DFT results

PtTe2 in P-3m1
functional: DFT-PBEsol
atomic volume: 24.2 A^3/atom
measured: volume 24.43 Å³/atom (diffraction)

Sc2GaAl3N6 in P3m1, no. 156
functional: DFT (r2SCAN)
atomic volume: 9.5 A^3/atom

Zn3ScAlS6 in R3m, no. 160
functional: rVV10
atomic volume: 20.8 A^3/atom

LiTaRuSn in F-43m, no. 216
functional: PET-MAD-S 1.6+D3(BJ) (machine-learned potential)
atomic volume: 15.2 A^3/atom

ZnCdHg2S4 in I-4
functional: Stillinger-Weber (force field)
atomic volume: 23.7 A^3/atom

ordered InAs0.25Sb0.75 in R3m, no. 160
functional: DFT (r2SCAN)
atomic volume: 33.5 A^3/atom

LuFCl2 in C2/c, no. 15, at 16 gigapascals
functional: DFT (r2SCAN)
atomic volume: 16.5 A^3/atom

Li2Ga2Se3Te in C2
functional: DFT-PBEsol
atomic volume: 24.4 A^3/atom

Sc3PtZn3Si2 in P-62m
functional: DFT-PBEsol
atomic volume: 16.4 A^3/atom

LiInTe2 in P-3m1, at 4 GPa
functional: DFT (LDA)
atomic volume: 23.3 A^3/atom

Ti2Mo2C3 in I4/mmm
functional: vdW-DF-cx
atomic volume: 11.3 A^3/atom

IrRhCdAl in F-43m, no. 216
functional: PET-OMat-S (machine-learned potential)
atomic volume: 15.3 A^3/atom

Fr4Na4Te3Se in I4mm, +1% uniaxial strain along [110]
functional: hybrid DFT (HSE06)
atomic volume: 40.4 A^3/atom

Co3ZnC in Pm-3m
functional: hybrid DFT (HSE06)
remark: doubtful
atomic volume: 11.1 A^3/atom

Mg2La2Pd in I4/mmm, no. 139
functional: OFR2
atomic volume: 26.4 A^3/atom

baddeleyite-type titanium(IV) oxide
functional: mBEEF
atomic volume: 9.7 A^3/atom
measured: volume 8.68 Å³/atom (diffraction)